AlNbO4 in P-421m was studied in SevenNet-0 (machine-learned potential), where its volume equals 11 Å³/atom.
Within DFT-PBE, InGaAlP₃ in Imm2, no. 44 is found to have an energy of formation of -0.4 eV/atom.
Within PBE+U, MgZn₂O₃ in Imm2, no. 44 is found to have a calculated smallest direct gap of 2.012 eV. Experimentally, MgZn2O3 (alloy, P63mc) has a band gap of 3.99 eV (film, optical transmission).
AlB₂N₃ in Imm2, no. 44 (+2.25% [010]/[001] shear strain) was studied in PBE+D3(BJ), where its calculated band gap equals 3.1 eV.
CoAg in P2/m (on the lattice of CoCu) was studied in DFT-PBE, where its density of states within about 0.2 eV of the Fermi level equals 0.896 states/eV per atom, its spin polarisation near the Fermi level equals -69.13 % and its largest spin moment on one atom equals 1.492 μB.
AgPbFeF₆ in P3̄1c, no. 163 was studied in PBE+U, where its lattice constant a equals 5.861 Å and its lattice constant c equals 10.05 Å.
Within DFT-PBE, CoO in P4₂/mmc, no. 131 is found to have a volume of 10 Å³/atom. Experimentally, CoO (Fm-3m) has a volume of 9.65 Å³/atom (diffraction).
Within DFT-PBE, Pb₂ZnTe₃ in I4/mmm, no. 139 (at p = 0.5 GPa) is found to have a volume of 32 Å³/atom.